Task: estimate the DFT-PBEsol result for MnFe6 (C2/m) (uniaxially strained by +3% along [010]) (remark: not the ground state; doubtful).
Answer: average volume per atom 10.3 Å^3/atom

Task: estimate the DFT-r2SCAN result for TiMoCN (R3m) (under 3 GPa).
Answer: average volume per atom 9.9 Å^3/atom

Task: estimate the TM result for MgInSnPb (P4mm).
Answer: average volume per atom 25.5 Å^3/atom

Q: What does DFT (LDA) give for ordered YGa0.5Al0.5 (P4/mmm)?
A: The average volume per atom is 21.5 Å^3/atom.

Task: estimate the DFT-PBEsol result for TaTiIr10 (Pmmm) ((001)-plane biaxial strain: -1%).
Answer: average volume per atom 14.1 Å^3/atom

Measurements on Cu3PS4 (Pmn21) find a volume of 17.52 Å³/atom (diffraction).
Task: estimate the DFT-r2SCAN result for Cu3PS4 (I-42m).
Answer: average volume per atom 17.1 Å^3/atom

Q: What does MACE-MPA-0 (machine-learned potential) give for pentavanadium octasulfide (C2/m) ((100)-plane biaxial strain: +1.5%)?
A: The average volume per atom is 16.8 Å^3/atom.

Task: estimate the r2SCAN+D3(BJ) result for InGeP (P3m1).
Answer: average volume per atom 24.5 Å^3/atom

Task: estimate the r2SCAN+D3(BJ) result for C4H12F4O2Se2Sn2 (P-1) (uniaxially strained by +1.2% along [100]).
Answer: average volume per atom 11.8 Å^3/atom

Q: What does DFT-PBEsol give for Y2Pt6B (Fm-3m)?
A: The average volume per atom is 16.0 Å^3/atom.

Task: estimate the MACE-MPA-0+D3(BJ) (machine-learned potential) result for BaLa2Nb2O9 (I4/mmm).
Answer: average volume per atom 14.4 Å^3/atom

Task: estimate the r2SCAN+rVV10+SOC result for Sc4ZnAuAg6 (I4mm).
Answer: average volume per atom 18.0 Å^3/atom

Experiment gives Ba2SnO4 (I4/mmm) a volume of 16.17 Å³/atom (diffraction).
Q: What does DFT-HSE06 give for Ruddlesden-Popper barium orthostannate (I4/mmm)?
A: The average volume per atom is 16.3 Å^3/atom.

Task: estimate the EAM (force field) result for TaPt8 (I4/mmm).
Answer: average volume per atom 15.4 Å^3/atom

Q: What does DFT-r2SCAN give for In3GaTeS3 (Pm) (+0.5% biaxial strain in the (001) plane)?
A: The average volume per atom is 26.3 Å^3/atom.

Task: estimate the PET-OMat-S (machine-learned potential) result for ordered Hf0.5Ti0.5TaO4 (P2/m) (under 5 GPa).
Answer: average volume per atom 11.7 Å^3/atom

Measurements on Sr2VO4 (I4/mmm) find a volume of 13.22 Å³/atom (diffraction).
Q: What does CHGNet 0.3.0 (machine-learned potential) give for α-Sr2VO4 (I4/mmm)?
A: The average volume per atom is 13.7 Å^3/atom.

Q: What does OFR2 give for Hf3AuN (Pm-3m) ((110)-plane biaxial strain: +2%)?
A: The average volume per atom is 16.9 Å^3/atom.

Q: What does SevenNet-l3i5+D3(BJ) (machine-learned potential) give for RbAuH2S2 (Pm) (remark: doubtful: it relaxed to a cell whose proportions differ from the given one's by over 8%)?
A: The average volume per atom is 20.6 Å^3/atom.

Task: estimate the DFT-r2SCAN result for perovskite ScVO3 (uniaxially strained by -0.5% along [010]).
Answer: average volume per atom 10.2 Å^3/atom

Task: estimate the PET-OMat-S (machine-learned potential) result for Co3PtNi2 (P2/m) (uniaxially strained by +2.25% along [010]).
Answer: average volume per atom 11.9 Å^3/atom

Task: estimate the DFT-PBEsol result for Y4V3GaO12 (P-1).
Answer: average volume per atom 10.9 Å^3/atom

Task: estimate the PET-OMAD-S (machine-learned potential) result for Cu2CdSiSe2Te2 (C2) (uniaxially strained by -3% along [001]).
Answer: average volume per atom 24.4 Å^3/atom

When unstrained C12H10CuN12 (P-1) is measured, the volume is 10.92 Å³/atom (293 K, diffraction).
Task: estimate the PET-OMat-S+D3(BJ) (machine-learned potential) result for C12H10CuN12 (P-1) ((001)-plane biaxial strain: -1.5%).
Answer: average volume per atom 10.6 Å^3/atom

As measured, C13H10N4O5 (C2) at ambient pressure has a volume of 9.89 Å³/atom (120 K, diffraction).
Q: What does r2SCAN+D3(BJ) give for C13H10N4O5 (C2) (under 1.5 GPa)?
A: The average volume per atom is 8.9 Å^3/atom.

Q: What does rev-vdW-DF2 give for Mo2SnSe6 (Cm) (-2.4% biaxial strain in the (001) plane)?
A: The average volume per atom is 21.7 Å^3/atom.

Task: estimate the DFT-r2SCAN result for SrPd4O8 (R-3m) ((0001)-plane biaxial strain: +1.5%).
Answer: average volume per atom 15.3 Å^3/atom

Task: estimate the DFT-PBEsol result for ordered Ta0.5Nb0.5AsP (Pm).
Answer: average volume per atom 16.6 Å^3/atom

Q: What does DFT-PBEsol give for ordered Ga0.25Al0.75P0.75Sb0.25 (R3m)?
A: The average volume per atom is 22.3 Å^3/atom.

Task: estimate the DFT-PBEsol result for tungsten pentoxide (C2/c) ((001)-plane biaxial strain: -3%).
Answer: average volume per atom 11.4 Å^3/atom

Q: What does MACE-MPA-0 (machine-learned potential) give for NaBaLaBr6 (P3)?
A: The average volume per atom is 31.3 Å^3/atom.

Q: What does DFT-HSE06 give for Pb4SnSe2Te3 (R-3m) ((0001)-plane biaxial strain: +0.75%)?
A: The average volume per atom is 32.1 Å^3/atom.